According to r2SCAN meta-GGA, Ga2SnO4 (#40) (spin polarisation off) has a mean atomic volume of 14.8 Å^3/atom.
At the r²SCAN+rVV10 level, CeCl2F6 (#5) shows a mean atomic volume of 18.1 Å^3/atom.
According to r2SCAN meta-GGA, Ba(ClO2)2 (C2/m) has a mean atomic volume of 17.4 Å^3/atom.
At the r²SCAN+rVV10 level, Cd3PI3 (#6) shows a mean atomic volume of 35.4 Å^3/atom.
According to r²SCAN+rVV10, CsKNa (#74) has a mean atomic volume of 72.5 Å^3/atom.
According to r2SCAN meta-GGA, AgAu2 (#139) has a mean atomic volume of 17.5 Å^3/atom.
At the r2SCAN meta-GGA level, La3InS6 (Pnn2) shows a mean atomic volume of 24.4 Å^3/atom. As measured, La3InS6 (P21212) has a volume of 24.05 Å³/atom (diffraction).
According to DFT (PBEsol), PdTe5 (#123) has a mean atomic volume of 27.8 Å^3/atom.
According to r2SCAN meta-GGA, Li2PtP (#160) has a mean atomic volume of 14.7 Å^3/atom.
At the r²SCAN+rVV10 level, La3YSnSe3 (#221) shows a mean atomic volume of 29.1 Å^3/atom.
At the DFT (PBE) level, NaMgPd2 (#123) shows a mean atomic volume of 17.7 Å^3/atom.
At the HSE06 hybrid DFT level, K2Pb2Ge2O7 (#147) shows a mean atomic volume of 18.0 Å^3/atom.
At the r²SCAN+rVV10 level, RbTl2Cr3O12 (C2/m) shows a mean atomic volume of 16.2 Å^3/atom.
According to r2SCAN meta-GGA, CaZn (#221) has a mean atomic volume of 24.4 Å^3/atom.
According to r²SCAN+rVV10, YGaI (#164) has a mean atomic volume of 28.7 Å^3/atom.
At the r²SCAN+U level, Li2MoF5 (#12) shows a mean atomic volume of 12.3 Å^3/atom.